| crystal | symmetry | case | method | remark | result | observed |
|---|---|---|---|---|---|---|
| AlCsSi | P6$_3$/mmc | - | DFT-PBEsol | - | volume 31.8 Å³ per atom | - |
| AsBaCaLi$_2$Sb | C2/m | - | DFT-r2SCAN | doubtful | electron effective mass 0.42 electron masses | - |
| MgS$_5$Se$_3$Zn$_7$ | P3m1 | - | r2SCAN+rVV10 | - | formation energy -1.01 eV per atom | - |
| CeO$_8$Sn$_3$ | Pm-3m | - | optPBE-vdW | doubtful: the cell and its end members may not have kept one structure | energy of mixing from CeO2 and SnO2 in the Fm-3m structure 89.78 meV/atom | - |
| cubic antiperovskite BiCa$_3$N | - | - | DFT-r2SCAN | - | volume 23.5 Å³ per atom | volume = 23.36 Å³/atom (diffraction) |
| Cu$_2$S$_3$SeSiSr | P1 | biaxially strained by -0.8% in the (001) plane | DFT-PBEsol | - | energy relative to the unstrained cell 1.081 meV/atom; mean in-plane stress, positive in tension -1.050 GPa | - |
| Ag$_4$PdSr | P-6m2 | - | DFT-r2SCAN | - | formation energy -0.28 eV per atom | - |
| BaSrRh4Ge2As2 | Amm2 | - | DFT-r2SCAN | - | density 7.447 g/cm³; mean distance to the nearest neighbour 2.617 Å; lattice constant a 5.794 Å; lattice constant b 5.793 Å; lattice constant c 12.38 Å; mean distance from Ba to its 20 nearest neighbours 3.666 Å | - |
| TiAg2 | P6/mmm | - | DFT-r2SCAN | without LO-TO splitting | highest zone-center phonon 189 cm⁻¹ | - |
| Au$_4$ScZr$_3$ | I4mm | - | MACE-MPA-0 (machine-learned potential) | - | volume 19.9 Å³ per atom | - |
| O$_4$Sc$_4$Se$_3$ | Amm2 | - | MACE-MPA-0 (machine-learned potential) | - | volume 15.5 Å³ per atom | - |
| ordered Mg$_{0.5}$Cd$_{0.5}$S | P3m1 | - | PBEsol on HSE06 bands with spin–orbit coupling | - | hole mobility at 300 K (in the basal plane) 22.23 cm²/(V s); hole mobility at 300 K (along c) 6.926 cm²/(V s); hole mobility at 300 K (along the stress) 22.23 cm²/(V s); hole mobility at 300 K (across the stress, on average) 14.58 cm²/(V s) | - |
| O$_7$Sr$_2$Ta$_2$ | Cmcm | under +2.25% shear between [100] and [001] | evGW0@r2SCAN | - | theoretical smallest direct gap 5.020 eV | unstrained O7Sr2Ta2 (Cmcm): band gap = 4.6 eV (powder) |
| LiSSeY | R3m | - | PET-OMAD-S+D3(BJ) (machine-learned potential) | - | formation energy -1.90 eV per atom | - |
| CGeTi$_2$ MAX phase | P6$_3$/mmc | biaxially strained by +1.5% in the (10-10) plane | rev-vdW-DF2 | - | density of states within about 0.2 eV of the Fermi level 0.435 states/eV per atom; energy relative to the unstrained cell 6.207 meV/atom; mean in-plane stress, positive in tension 4.622 GPa | - |
| Br$_6$HgRbSc | P312 | - | HSE06+BSE | - | binding energy of the lowest direct exciton 1.022 eV; energy of the lowest bright exciton 2.204 eV | - |